First-principles data

According to PBEsol+DMFT, alpha-Sr2VO4 (I4/mmm) (+3% biaxial strain in the (001) plane, other dimensions held) has a max. long-lived d moment (PM state) of 0.777 Bohr magnetons, a largest instantaneous d-electron local moment of 1.576 Bohr magnetons and a quasiparticle mass renormalization of 2.271. According to LDA, tetragonal ZrH2 has a V/N of 8.8 Å³/atom. In the lab, it shows a volume of 9.13 Å³/atom (diffraction). At the r²SCAN level, Mg1 Pt1 Sc1 (#107) shows a lowest ω_opt(Γ) (< 0 if imaginary) of 143.2 cm^-1. At the r²SCAN level, Au2 Cu1 S4 Sb1 (#121) (remark: without LO-TO splitting) shows a highest-frequency Γ mode without LO–TO splitting of 285 cm^-1. According to N12-SX, Fe1 Hf1 Ni1 Si2 (#119) (-1.6% axial strain in the [001] direction) has a DOS within ~0.2 eV of E_F of 0.256 states/eV per atom. According to r²SCAN, ordered RhGa0.25Al0.75 (#123) has a V/N of 13.3 Å³/atom. At the r²SCAN level, CaRh2O6 (P-31m) shows a DOS within ~0.2 eV of E_F of 0.467 states/eV per atom, a spin polarization near the Fermi level of -96.87 % and a max. atomic spin moment m_s of 0.905 Bohr magnetons. According to PBEsol, Br2 Cl2 Cu2 K1 Tl1 (#5) has a low-frequency dielectric constant of 10.2. At the G0W0+BSE level, Ca1 O3 Sr2 (#164) (biaxially strained by +1% in the (0001) plane) shows a refractive index at 589 nm including excitonic effects of 1.957. At the MACE-MPA-0 (machine-learned potential) level, Bi1 In4 Ni4 Sb3 (#215) shows a V/N of 21.3 Å³/atom. At the HSE06 level, Ga1 O1 P1 Zn1 (#29) shows a lowest ω_opt(Γ) (< 0 if imaginary) of 86.02 cm^-1. According to r²SCAN, Ca1 K2 O7 Ta2 (#139) (remark: doubtful) has a m_h* (harmonic average over directions) of 2.018 mₑ. According to HSE06, K4SeSO6 (P3m1) (-1% biaxial strain in the (0001) plane) has a computed energy gap of 5.79 eV. At the PBEsol level, Cu2Ge4Sb5As (Cm) shows a V/N of 26.4 Å³/atom. According to PBEsol, Rb2Cu2HfS4 (C222) (-1.5% uniaxial strain along [001]) (remark: without LO-TO splitting) has a highest-frequency Γ mode without LO–TO splitting of 383 cm^-1. At the MACE-MPA-0 (machine-learned potential) level, Cd3 Hg1 S1 Te3 (#38) shows a V/N of 34.3 Å³/atom. According to r²SCAN, C5 Nb2 Si2 Zr1 (#160) has a lowest ω_opt(Γ) (< 0 if imaginary) of 44.18 cm^-1. According to rev-vdW-DF2, InAl2GaTeSe3 (Cm) has a m_h* (harmonic average over directions) of 0.293 mₑ. According to r²SCAN+D3(BJ), K2CdGeS4 (C2) has a m_h* (harmonic average over directions) of 1.023 mₑ. At the DSH level, In1 O6 Sc1 Zn3 (#160) (at the lattice parameters of ScZn3GaO6) shows a computed energy gap of 3.31 eV. According to EAM (force field), NiCuAl (Imma) (on the lattice of TiCuAl) has a lowest ω_opt(Γ) (< 0 if imaginary) of -125.5 cm^-1. According to PET-MAD-S 1.6+D3(BJ) (machine-learned potential), Hf2 Pt1 S5 Se1 (#156) (+1% axial strain in the [1-100] direction) has a lowest ω_opt(Γ) (< 0 if imaginary) of 21.40 cm^-1. According to r²SCAN, Mn2 O1 Se1 (#122) (at the lattice parameters of Zn2OSe) has a total magnetic moment per atom of 2.50 μB/atom. According to PBEsol, Ru3Rh2Pt (P3m1) has a DOS within ~0.2 eV of E_F of 1.109 states/eV per atom, a G_Hill of 175.8 GPa, a modulus of elasticity (Hill average) of 445.0 GPa, a second-order elastic constant C11 of 589.9 GPa, a second-order elastic constant C12 of 203.0 GPa and a second-order elastic constant C13 of 165.8 GPa.